At the PBEsol level, monoclinic TeSe5 (No. 5) (+2.4% equibiaxial strain in (001)) shows a theoretical minimum direct band gap of 0.386 eV.
According to GW (G0W0 from PBE), Cu2InGaO4 (P-3m1) (+1.5% uniaxial strain along [0001]) has a theoretical minimum direct band gap of 2.129 eV.
According to HSE06@PBE, Na2TaNbO6 (P4/m) (+3% biaxial strain in the (001) plane) has a theoretical minimum direct band gap of 3.758 eV.
When SiO2 (P42/mnm) is measured, the optical gap is 8.75 eV (single crystal, 290 K, optical absorption threshold). At the PBE level, orthorhombic tridymite (SiO2) (No. 20) shows a theoretical minimum direct band gap of 5.541 eV.
According to HSE06@PBE, orthorhombic CdZnSnO4 (No. 51) (+1.6% equibiaxial strain in (001)) has a theoretical minimum direct band gap of 1.954 eV.
At the PBE level, a free-standing 2D crystal of SnSe2 shows a theoretical minimum direct band gap of 1.091 eV.
According to LDA, cubic CsSnBr3 (Pm-3m) (+0.5% biaxial strain in the (110) plane) has a theoretical minimum direct band gap of 0.244 eV.
In experiments on AgCl (Fm-3m), the smallest direct gap is 5.15 eV. According to PBE, NaCl-type AgCl has a theoretical minimum direct band gap of 2.914 eV.
When Mg0.4Zn0.6O (alloy, wurtzite, P63mc) is measured, the optical gap is 4.35 eV (film, 298 K, direct-gap plot, excitonic edge, barrier layer, optical transmittance). According to vdW-DF-cx, rhombohedral ordered Mg0.4Zn0.6O (No. 160) (uniaxial strain ε = -2% along [0001]) has a theoretical minimum direct band gap of 1.343 eV.
At the PBE0 level, tetragonal ordered BaZr0.5Ti0.5O3 (No. 123) shows a theoretical minimum direct band gap of 4.125 eV.
When GaP (F-43m) at ambient pressure is measured, the smallest direct gap is 2.78 eV (E0 end point of the alloy series). At the PBEsol level, GaP (pressure: 4 GPa) shows a theoretical minimum direct band gap of 2.168 eV.
According to PBE+D3, Al2TeSe (R3m) has a theoretical minimum direct band gap of 1.327 eV.
According to GLLB-SC, orthorhombic Al3P2As (No. 44) (under biaxial strain of +2.4% in the (001) plane, other dimensions fixed) has a theoretical minimum direct band gap of 2.741 eV.
Measurements on unstrained SiC (3C, F-43m) find a smallest direct gap of 6.0 eV (298 K). At the HSE06@PBE level, wurtzite SiC (-1.5% equibiaxial strain in (10-10)) shows a theoretical minimum direct band gap of 5.002 eV.
According to HSEsol, rhombohedral BiAlO3 (R3c) (+1.2% uniaxial strain along [0001]) has a theoretical minimum direct band gap of 4.231 eV.
At the PBEsol level, cubic SrZrO3 (No. 221) (lattice parameters set to BaZrO3 values) shows a theoretical minimum direct band gap of 3.507 eV.
At the HSE06@PBE level, hexagonal YAlO3 shows a theoretical minimum direct band gap of 5.742 eV.
In the lab, unstrained GeS0.5Se0.5 (alloy, Pnma) shows a smallest direct gap of 1.38 eV (polarised absorption and photoreflectance). At the PBE0@PBE level, orthorhombic ordered GeS0.5Se0.5 (No. 31) (under biaxial strain of -1.5% in the (010) plane, other dimensions fixed) shows a theoretical minimum direct band gap of 2.132 eV.
Experiment gives SnS2 (P-3m1) at ambient pressure a smallest direct gap of 2.88 eV (optical measurement). According to GW (G0W0 from PBE), 2H-SnS2 (No. 164) (pressure: 6 GPa) has a theoretical minimum direct band gap of 2.331 eV.
At the r²SCAN0 level, orthorhombic CaMg3H8 (No. 71) (pressure: 4.5 GPa) shows a theoretical minimum direct band gap of 5.540 eV.
According to HSE06, orthorhombic NbPO5 (No. 62) has a theoretical minimum direct band gap of 3.801 eV.
As measured, unstrained Lu2O3 (Ia-3) has a band gap of 5.5 eV (optical edge). According to HSE06@PBE, A-type Lu2O3 (-1.5% equibiaxial strain in (0001)) has a theoretical minimum direct band gap of 5.895 eV.
At the PBE0 level, trigonal ordered Ge0.5Si0.5C (No. 156) shows a theoretical minimum direct band gap of 4.868 eV.
Experiment gives Sb2O3 (orthorhombic, Pccn) an optical gap of 3.3 eV. According to HSE06@PBE, senarmontite (Sb2O3) has a theoretical minimum direct band gap of 4.212 eV.
According to PBE, monoclinic ZnAl6SnN8 (No. 6) (uniaxial strain ε = -1.5% along [010]) has a theoretical minimum direct band gap of 2.173 eV.
In experiments on unstrained Si3N4 (c (cubic), Fd-3m), the band gap is 4.8 eV. According to LDA, willemite-II Si3N4 (uniaxial strain ε = +2% along [111]) has a theoretical minimum direct band gap of 4.017 eV.
According to GW (G0W0 from PBE), trigonal YGaN2 (No. 156) has a theoretical minimum direct band gap of 1.701 eV.
At the RPBE+D3 level, a sheet of AlBP2 shows a theoretical minimum direct band gap of 1.826 eV.
At the PBE level, rhombohedral ordered Ga0.5Al0.5As0.5Sb0.5 (No. 160) shows a theoretical minimum direct band gap of 0.282 eV.
At the PBEsol+D3(BJ) level, InAlPAs (Pmm2) (+2% uniaxial strain along [100]) shows a theoretical minimum direct band gap of 1.107 eV.
According to PBE+D3, trigonal ordered InTe0.25Se0.25S0.5 (No. 156) has a theoretical minimum direct band gap of 0.259 eV.
At the HSE06@PBE level, a free-standing 2D crystal of In2Ga4Se3S3 (uniaxial strain ε_xx = +1.5%, x ∥ shortest lattice vector) shows a theoretical minimum direct band gap of 2.833 eV.